First-principles data

trigonal In2GaAs3 (P3m1) / r²SCAN (remark: without LO-TO splitting) / highest zone-center phonon 251 cm-1
Heusler GdCu2In / HSE12s / theoretical band gap 0.00 eV
TiMo3C2P2 (P3m1) / MACE-MPA-0 (machine-learned potential) / bulk modulus 251 GPa
wurtzite-kesterite silver zinc tin sulfide, (001) biaxial strain, ε = -0.75% / HSE / lattice constant a 6.578 Å / lattice constant b 6.830 Å / lattice constant c 10.56 Å / density 4.726 g/cm³ / mean distance to the nearest neighbour 2.407 Å / shortest distance from Sn to its first shell of neighbours 2.400 Å [lab value: unstrained Ag2ZnSnS4 (pirquitasite, I-4): density 4.822 g/cm³ (calculated from X-ray cell, X-ray diffraction)]
trigonal NiCuPb2 (P-3m1) / GAM (remark: without LO-TO splitting) / highest zone-center phonon 165 cm-1
8H-zinc sulfide, (11-20) biaxial strain, ε = +0.8% / vdW-DF-C09 / volume 19.9 Å³/atom [lab value: unstrained ZnS (8-layer polytype, P63mc): volume 19.71 Å³/atom (diffraction)]
hexagonal Ni6InSb (P-6m2) / GGA-PBEsol / volume 12.4 Å³/atom
Pb3Se2Te (Imm2), on the lattice of Hg3Se2Te / r²SCAN0 / theoretical band gap 1.66 eV
Hf2Sn2SeS (P4mm) / PET-OMAD-S (machine-learned potential) / bulk modulus 113 GPa
orthorhombic tridymite (silica) (C2221), uniaxial [001] strain of -3% / PBEsol0 / theoretical smallest direct gap 8.226 eV [lab value: unstrained SiO2 (P42/mnm): optical gap 8.75 eV (single crystal, 290 K, optical absorption threshold)]
B2 NiAl (Pm-3m), +4.5% shear strain between [001] and [110] / WC / theoretical band gap 0.00 eV [lab value: unstrained NiAl (CsCl structure, Pm-3m): band gap 0 eV (metallic, no gap)]
Li4CaBi2 (R-3m) / GGA-PBEsol / electron effective mass 0.32 m_e
Zr3TiBi2Sb2 (P3m1) / r²SCAN / formation energy -0.56 eV/atom
orthorhombic Sn2CSi5 (Cmm2) / GGA-PBEsol / volume 20.2 Å³/atom
tetragonal ZrPt2Cu (I4/mmm) / EAM (force field) (remark: doubtful: it relaxed to a cell whose proportions differ from the given one's by over 8%; without LO-TO splitting) / highest zone-center phonon 224 cm-1
tetragonal ordered LiMg0.5Zn0.5As (P-4m2), (1,1) superlattice / r²SCAN / density 3.828 g/cm³ / mean distance to the nearest neighbour 2.604 Å / lattice constant a 4.268 Å / lattice constant c 6.035 Å / mean distance from Mg to its 4 nearest neighbours 2.643 Å / mean distance from Zn to its 4 nearest neighbours 2.585 Å
T′-La2PdO4 / GGA-PBEsol / formation energy -2.63 eV/atom
hexagonal RbLuS2 (P63/mmc) / r²SCAN / static dielectric constant 10.9
BaSrYAsO6 (F-43m) / r²SCAN (remark: without LO-TO splitting) / highest zone-center phonon 775 cm-1
cubic CaLaAuGa (F-43m) / r²SCAN / lowest optical phonon at the zone centre (negative if imaginary) 58.45 cm⁻¹
MoRe8 (I4/mmm) / GGA-PBEsol / theoretical band gap 0.00 eV
orthorhombic Cu2HgGeS2Te2 (Fmm2) / GGA-PBEsol (remark: without LO-TO splitting) / highest zone-center phonon 306 cm-1
triclinic Ba2LaRuO6 (P-1), external pressure of 4 GPa / HSE (remark: not the ground state) / lowest optical phonon at the zone centre (negative if imaginary) 51.61 cm⁻¹
rhombohedral ordered In0.6Ga0.4As0.2P0.8 (R3m) / PET-MAD-S 1.6 (machine-learned potential) / shear modulus (Hill average) 35.00 GPa / Young's modulus (Hill average) 89.30 GPa / elastic constant C11 116.4 GPa / elastic constant C12 42.43 GPa / elastic constant C13 35.86 GPa / elastic constant C33 137.1 GPa
trigonal ordered Sn1.25Si0.75C (P3m1) / r²SCAN+rVV10 / density of states within about 0.4 eV of the Fermi level 0.253 states/eV per atom
orthorhombic SrPdH4 (Immm), +1.5% shear deformation between [001] and [100] / HSE / lowest optical phonon at the zone centre (negative if imaginary) 102.4 cm⁻¹
tetragonal InGa2P3 (I-4m2) / GAM / volume 22.6 Å³/atom
hexagonal V4ZnInN2 (P-6m2) / HSE / volume 12.1 Å³/atom
tetragonal BaWSe4 (I41/a) / evGW0@PBEsol / theoretical band gap 2.21 eV
tetragonal AuCuGa2Te4 (I-42m) / optB88-vdW / volume 30.2 Å³/atom
cubic Ti2MoRu (Fm-3m) / vdW-DF-C09 / volume 14.7 Å³/atom
tetragonal BaZnGe (P4/nmm) / GGA-PBEsol / theoretical band gap 0.00 eV